[HSE06] perovskite DyRhO₃ (remark: 4f levels left out): calculated least direct gap = 2.65 eV, calculated band gap with spin-orbit coupling = 2.63 eV
[HSE06] PbTi2O6 (C2/m): calculated least direct gap = 2.54 eV
[HSE06] Y3InO6 (Ia-3): calculated least direct gap = 4.09 eV, calculated band gap with spin-orbit coupling = 4.04 eV, density = 5.50 g/cm³, energy above competing phases = 28 meV/atom; vs experiment: Y1.5In0.5O3 (alloy, Ia-3): band gap 4.7 eV (film, UV-vis transmission)
[HSE06] CdVO3Cl (Pnma): calculated least direct gap = 4.33 eV, density = 4.06 g/cm³, energy above competing phases = 8 meV/atom
[HSE06+D3] ottemannite Sn2S3 (Pnma): calculated least direct gap = 1.10 eV, calculated band gap with spin-orbit coupling = 1.05 eV, density = 4.97 g/cm³, energy above competing phases = 2 meV/atom; vs experiment: band gap 1.09 eV, density 4.806 g/cm³ (ottemannite, calculated from X-ray cell)
[HSE06] ordered HgSe₀.₂₅S₀.₇₅ (P4̄3m): calculated least direct gap = 0.22 eV
[HSE06] zircon-type scandium arsenate: calculated least direct gap = 5.99 eV, calculated band gap with spin-orbit coupling = 5.99 eV
[HSE06] Bi₄MgTe₇ (P3̄m1): calculated least direct gap = 0.84 eV, calculated band gap with spin-orbit coupling = 0.12 eV
[HSE06] SbO(PO₄) (C2/c): calculated least direct gap = 4.86 eV, calculated band gap with spin-orbit coupling = 4.87 eV, density = 4.41 g/cm³, energy above competing phases = -101 meV/atom
[HSE06] CaAl₂Se₂S₂ (Cccm): calculated least direct gap = 4.44 eV
[HSE06] BaSeF (Cmce): calculated least direct gap = 2.62 eV
[HSE06] silver chromium thiophosphate (C2/c): calculated least direct gap = 1.88 eV; vs experiment: AgCrP2S6 (P2/c): optical gap 1.32 eV (300 K, absorption onset from transmission and reflection)